{"compound": "Ti3Co2Cu", "space_group": "P4/mmm", "system": "+3% biaxial strain in the (001) plane", "method": "rMS-RPBEl", "magnetization M [μB per atom]": 0.2}
{"compound": "D019 Fe3Sn", "space_group": "P63/mmc", "system": "-2.4% biaxial strain in the (0001) plane", "measured": "unstrained Fe3Sn (P63/mmc): saturation moment per atom 1.7 μB (single crystal, 2 K, SQUID magnetometry)", "method": "HSE", "magnetization M [μB per atom]": 2.1}